crystal	symmetry	case	theory	remark	result	observed
rhombohedral V₃N₂	No. 167	-	r2SCAN	-	cell volume per atom 10 Å³ per atom	-
rhombohedral DyCuO₂	No. 166	-	HSE06	-	E_form -2.5 eV/atom	-
monoclinic W₅RuOsIr₅	No. 10	-	r2SCAN	-	E_form -0.2 eV/atom	-
rhombohedral ScHf₂N	No. 160	-	r2SCAN	-	ρ 10.21 g/cm^3; energy above the convex hull of competing phases 16 meV/atom; crystal binding energy relative to isolated atoms 6.47 eV/atom; DOS at E_F 0.37 per eV per atom	-
trigonal HgSi₂O₄	No. 164	-	HSE06	-	cell volume per atom 21 Å³ per atom	-
Ho2Zn6Si3	P-62m	-	r2SCAN	-	E_form -0.4 eV/atom	-
monoclinic Ta₃FeCo₈	No. 12	-	r2SCAN	-	bulk modulus 243 GPa	-
NiAl2GeO6	Pna21	-	r²SCAN+U	-	theoretical bandgap 3.7 eV	-
orthorhombic TiCoP	No. 62	(2 1 0) slab	RPBE	on (210), next to Co and Ti	RPBE activation energy for N₂* dissociation 2.19 eV; E_a(N₂(g) dissociative adsorption, RPBE) 1.79 eV; RPBE dissociative adsorption energy of N₂ (adjacent fragments) 1.63 eV; transition-state energy E_TS for dissociative adsorption of N₂ with the RPBE functional 1.79 eV	-
hexagonal TaPd₃	No. 194	-	LDA	-	cell volume per atom 15 Å³ per atom	TaPd3 (I4/mmm): volume 15.01 Å³/atom (diffraction)
TaNbBC	Cmcm	-	PBEsol	-	E_form -0.7 eV/atom	-
monoclinic Bi₄GaGe₄O₁₄(AsO₄)	No. 6	-	HSE06	-	theoretical bandgap 4.4 eV	-
alpha-mercuric chromate	-	(0 0 1) slab	r2SCAN	-	H₂O adsorption energy at a metal or metalloid cation site -0.73 eV; NH₃ adsorption energy at a metal or metalloid cation site -1.06 eV; H₂O adsorption energy minus NH₃ adsorption energy on a metal/metalloid cation 0.33 eV	-
B1 hafnium carbide	-	(1 0 0) slab	PBEsol	-	surface energy γ 1.9 J/m^2	HfC (phase not stated): mean surface energy 2.13 J/m² (1723 K, multiphase equilibrium)
triclinic RbAlTiO₄	No. 2	-	r²SCAN+rVV10	-	bulk modulus 110 GPa	-
tetragonal lanthanum vanadate	-	-	r²SCAN+U	-	cell volume per atom 15 Å³ per atom	LaVO4 (P21/c): volume 13.91 Å³/atom (diffraction)
cubic MgMo₂O₇ (magnesium dimolybdate)	No. 205	-	r2SCAN	-	ρ 3.06 g/cm^3; energy above the convex hull of competing phases 18 meV/atom; crystal binding energy relative to isolated atoms 5.57 eV/atom	-
perovskite LaErO₃	-	-	HSE06	4f levels left out	theoretical smallest direct gap 6.40 eV; theoretical electronic band gap E_g with SOC included 6.37 eV	-
hexagonal TlGa₂(BO₃)₃	No. 190	-	r²SCAN+rVV10	-	cell volume per atom 9 Å³ per atom	-
orthorhombic AgGaSnF₇	No. 74	-	r2SCAN	-	net spin moment 0.0 Bohr magnetons per atom	-
tetragonal DyOBr	No. 129	-	r2SCAN	4f moments left out	net spin moment 0.0 Bohr magnetons per atom	saturation moment per atom 3.067 μB (tetragonal layered, DyOCl-type, single crystal, in a saturating field, 2 K, isothermal magnetisation)
cubic Bi₄S₃F₆	No. 220	-	r2SCAN	-	cell volume per atom 21 Å³ per atom	-
AlP	Pm-3n	-	HSE06	-	theoretical smallest direct gap 2.32 eV; ρ 1.90 g/cm^3	AlP (F-43m): smallest direct gap 3.62 eV (experimental value from Madelung's handbook); AlP (cubic, F-43m): density 2.4 g/cm³ (300 K)
monoclinic HfNb₃Se₂	No. 12	(2 0 1) slab	r²SCAN+rVV10	-	surface energy γ 0.8 J/m^2	-
scheelite-type zirconium germanate	-	-	r2SCAN	-	clamped-ion dielectric permittivity ε(∞) 4.53; frequency of the lowest-lying optic mode at the zone centre 169 cm^-1; highest zone-centre phonon wavenumber with the longitudinal-optical (LO) correction 833 cm^-1	-
tetragonal Sr₃Pd₄H₁₂	No. 123	-	r2SCAN	-	E_form -0.4 eV/atom	-
CsHf4Ti2Si10Te2	P-4m2	-	r²SCAN+rVV10	-	bulk modulus 98 GPa	-
tetragonal Cs₂SnTeS₄	No. 140	-	r²SCAN+rVV10	-	mean surface energy of the equilibrium morphology 0.34 J/m^2; dominant facet family's share of the equilibrium crystal shape (ECS) area 30 %; flatness of the Wulff construction 1; elongation of the Wulff polyhedron 1.64; sphericity of the Wulff shape 0.92; formation energy of a 5 nm nanoparticle -0.769 eV/atom	-
monoclinic AlNbSe₂I₅	No. 12	-	HSE06	-	theoretical smallest direct gap 2.02 eV; theoretical electronic band gap E_g with SOC included 1.90 eV	-
monoclinic VCu₅Sn₂	No. 6	-	HSE06	the magnetic order is undecided	net spin moment 0.0 Bohr magnetons per atom	-
Y2Pd6B	P4/mmm	(112) surface, slab: large	the study of adsorption in BEEF-vdW (on RPBE's structures)	-	σ_BEEF-vdW(ΔE_ads(O)) 0.34 eV	-
CuMgVO4	Imma	-	r²SCAN+U	-	E_form -2.2 eV/atom	-